Computed values

DFT (r2SCAN) predicts that Te substituting for I in a sheet of NbS2I2 (25% Te) has a M_tot per cell of 1 Bohr magnetons and a maximum site-projected spin moment of 0.398 Bohr magnetons. AM05 predicts that the (010) face of ZnSiPAs (Cc) (film 7.7 angstroms in thickness) has an ionization energy of 5.2 eV. DFT (r2SCAN) gives TaMoN2 (P-6) a near-Fermi-level density of states (DOS, window half-width ≈ 0.4 eV) of 0.496 states/eV per atom. DFT (PBE) gives the (110) face of VMn2Si (Fm-3m) (film 7.9 angstroms in thickness) (remark: doubtful) a near-Fermi-level density of states (DOS, window half-width ≈ 0.2 eV) of 0.654 states/eV per atom, a spin polarization around the Fermi energy of -30.18 % and a maximum site-projected spin moment of 2.007 Bohr magnetons. WC predicts that a Fe atom occupying a Co lattice site (7-fold site) in Co9S8 (nonacobalt octasulfide) (I4/mmm) (1/18 substitution) (remark: doubtful) has a near-Fermi-level density of states (DOS, window half-width ≈ 0.4 eV) of 0.479 states/eV per atom. MACE-MPA-0 (machine-learned potential) predicts that the (001) face of LiNiO2 (lithium nickel dioxide) (I41/amd) (film 6.3 angstroms in thickness) has a surface energy per unit area of 1.2 J/m^2. DFT (PBE) gives the (010) face of FeAs2 (iron diarsenide) (Pnnm) (film 9.0 angstroms in thickness) (remark: doubtful) a calculated energy band gap of 0.0 eV. In the lab, bulk FeAs2 (marcasite, Pnnm) shows a band gap of 0.2 eV (single crystal, electrical resistivity). DFT (r2SCAN) gives a Na atom occupying a Zr lattice site (site 1 of 2) in HfZr2TiSi4 (Pm) (1/8 substitution) a near-Fermi-level density of states (DOS, window half-width ≈ 0.4 eV) of 0.363 states/eV per atom. DFT (PBE) gives Sc3In2GaN6 (C2/m) a calculated energy band gap of 0.4 eV. DFT (PBEsol) predicts that Pb10ZnCdTe12 (C2/m) has a volume per atom of 32 A^3/atom. DFT (PBE) predicts that the (010) face of Bi4AsTe4I (C2/m) (film 8.7 angstroms in thickness) has a surface energy per unit area of 0.3 J/m^2. PET-MAD-S 1.6 (machine-learned potential) gives the (101) face of Ta2Co (I4/mcm) (film 5.8 angstroms in thickness) a surface energy per unit area of 3.0 J/m^2. DFT (r2SCAN) predicts that the (111) face of YSn3 (Pm-3m) (film 5.3 angstroms in thickness) (remark: doubtful) has a near-Fermi-level density of states (DOS, window half-width ≈ 0.2 eV) of 0.459 states/eV per atom. PET-OMat-S (machine-learned potential) gives MnFe3Pt5Ni7 (P2) a shear modulus (VRH average) of 91.42 GPa, an E_VRH of 231.6 GPa, a maximum zone-centre phonon frequency ω_max of the modelled cell of 259.1 1/cm and an energy relative to the composition-weighted average of Fe4Pt5Ni7 and Mn4Pt5Ni7 in their Cmm2 forms of -3.435 meV/atom. r²SCAN+D3(BJ) predicts that a sheet of In2TeSe (Cm) (1 layer) has a CBM effective mass of 0.20 m₀. DFT (PBEsol) gives a neutral Cu vacancy in cuprite (red copper oxide) (24-atom supercell) an average outward displacement of the defect's nearest neighbors of -0.204 Å and a maximum change in position of a host atom of 0.204 Å. DFT (PBEsol) gives the (100) face of Li2Ag5 (C2/m) (film 9.6 angstroms in thickness) (remark: doubtful: it includes the strain energy of another functional's geometry) a surface energy per unit area of 1.0 J/m^2. WC predicts that TiTa2AlC2 (P3m1) (remark: doubtful: it includes the strain energy of another functional's geometry) has a ΔH_f of -0.7 eV/atom. WC gives a film with its surfaces parallel to the (100) planes of LaZnSbO (film thickness ~8 Å, plane indexed on the ordered lattice, P replacing the outermost Sb atoms) an ionization energy of 2.8 eV. DFT (r2SCAN) gives the (110) face of orthorhombic tridymite (silicon(IV) oxide) (C2221) (film 4.4 angstroms in thickness) an electron affinity of 2.3 eV. When SiO2 (amorphous) is measured, the electron affinity is 0.9 eV (300 K, approximate). rev-vdW-DF2 predicts that the (010) face of TaW3 (Cmmm) (film 6.8 angstroms in thickness) has an E_vac − E_F of 5.1 eV. hybrid DFT (HSE06) gives a neutral Se vacancy (site 2 of 4) in InGa3Se4 (P3m1) (32-atom supercell) a calculated electronic gap between occupied and empty levels of 0.683 eV. DFT (PBEsol) gives the (001) face of FeB (iron monoboride) (Pnma) (film 5.9 angstroms in thickness) an E_vac − E_F of 4.8 eV. Experimentally, FeB (Pnma) has a work function of 3.6 eV. optB86b-vdW gives a neutral Mg vacancy (site 2 of 2) in Mg2TiGeO6 (R3) (40-atom cell) a M_tot per cell of 2 Bohr magnetons and a maximum site-projected spin moment of 0.297 Bohr magnetons. DFT (PBE) gives Nb substituting for Ti (site 2 of 3) in HfTi3C3N (R3m) (1 in 12) (remark: doubtful: it includes the strain energy of another functional's geometry) a ΔE_sub of 0.5 eV. DFT (PBEsol) gives Y2ScInAlN5 (Imm2) a ΔH_f of -1.3 eV/atom. DFT (PBE) predicts that the (110) face of MnFePtCo (P4mm) (film 4.1 angstroms in thickness) has a magnetic moment per atom of 2.3 μ_B/atom. SevenNet-l3i5+D3(BJ) (machine-learned potential) gives a neutral Ga vacancy (site 1 of 2) in InGa5Al2N8 (I-4m2) (vs. pure elements, 32 atoms/cell) an E_form of 7.6 eV. DFT (PBEsol) gives Na2MoO4 (Fd-3m) a static k value of 6. When it is measured, the static permittivity is 4.1 (α, ceramic, at 13.394 GHz, sintered at 660 °C). DFT (PBEsol) predicts that the (110) face of indium monoantimonide-I (film 11.5 angstroms in thickness) has an electron affinity of 4.0 eV. As measured, it has an electron affinity of 4.59 eV (single crystal, (110) face, photoelectric threshold minus gap). DFT (PBEsol) gives a neutral Al vacancy (next to 1 As and 3 P) in Al2AsP (P3m1) (32-atom cell) (remark: doubtful: the moment doesn't fit the electron count, so bands are partly filled on this k-mesh) a M_tot per cell of 1.35 Bohr magnetons and a maximum site-projected spin moment of 0.370 Bohr magnetons. DFT (PBE) gives a neutral Cu vacancy in Ag2CuAl2 (Immm) (35-atom supercell) a near-Fermi-level density of states (DOS, window half-width ≈ 0.4 eV) of 0.317 states/eV per atom.